Crystal  Symmetry  Case  Method  Volume [Å³ per atom]  experiment
Pt2PdRuGe2Si2  Pm  -  PBEsol  15.0  -
WMo<sub>3</sub>Te<sub>8</sub>  #44  -  rev-vdW-DF2  25.4  -
K<sub>3</sub>TaNb<sub>2</sub>O<sub>9</sub>  #38  (100) in-plane biaxial strain of +3%  PBEsol  13.3  -
Pb<sub>5</sub>C<sub>4</sub>Ge  #44  -  TPSS  21.8  -
Li<sub>2</sub>Mn<sub>3</sub>VO<sub>8</sub>  #166  -  PBEsol  9.5  -
pre-perovskite lead titanate  #87  (001) in-plane biaxial strain of +0.75%  PBE  15.4  unstrained PbTiO3 (I4/m): volume 14.65 Å³/atom (293 K, diffraction)
Ga<sub>2</sub>BC<sub>2</sub>  #139  -  PET-OMAD-S (machine-learned potential)  10.5  -
IrCu<sub>6</sub>Al  #166  (0001) in-plane biaxial strain of -2%  MACE-MPA-0 (machine-learned potential)  12.3  -
Ni<sub>6</sub>BC<sub>2</sub>  #189  -  PBEsol  8.5  -
Ba<sub>2</sub>NbSnO<sub>6</sub>  #123  under 15 GPa  r2SCAN  13.0  -
MgZnAl4O8  F-43m  at 5 GPa  PBE  9.5  -
NbMoSSe<sub>3</sub>  #156  +1% [1-100] uniaxial strain  GFN1-xTB (tight binding)  18.4  -
trinickel silicide (Ni<sub>3</sub>Si)  #221  (111) in-plane biaxial strain of +3.6%  GFN1-xTB (tight binding)  13.1  -
Cs<sub>3</sub>La<sub>3</sub>Si<sub>2</sub>I<sub>4</sub>  #9  -  PET-OMat-S+D3(BJ) (machine-learned potential)  43.2  -
bismuth niobate (BiNbO<sub>4</sub>)  #65  -  r2SCAN  14.1  BiNbO4 (P-1): volume 13.55 Å³/atom (diffraction)
Ta<sub>4</sub>WTiC<sub>6</sub>  #12  (100) in-plane biaxial strain of +2.4%  PBE  11.3  -
GeSi3O8  C2  -  MACE-MPA-0 (machine-learned potential)  15.7  -
TaVO<sub>5</sub>  #11  -  r2SCAN  12.9  TaVO5 (Pnma): volume 16.19 Å³/atom (diffraction)
Cr<sub>2</sub>Tl  #139  (001) in-plane biaxial strain of +3%  PET-MAD-S 1.6 (machine-learned potential)  15.5  -
Ba3ZrTi2O9  P4mm  +0.5% uniaxial strain along [001]  MACE-MPA-0+D3(BJ) (machine-learned potential)  13.7  -
In<sub>2</sub>Sn<sub>2</sub>O<sub>7</sub>  #227  -  PBE  12.7  -
Mg<sub>3</sub>CdZn<sub>2</sub>O<sub>6</sub>  #8  -1.5% [010] uniaxial strain  MACE-MPA-0 (machine-learned potential)  12.9  -
In<sub>2</sub>GaAlSb<sub>4</sub>  #25  +1% [010] uniaxial strain  MACE-MPA-0 (machine-learned potential)  33.0  -
CrPtS4  P2/m  -  rev-vdW-DF2  17.5  -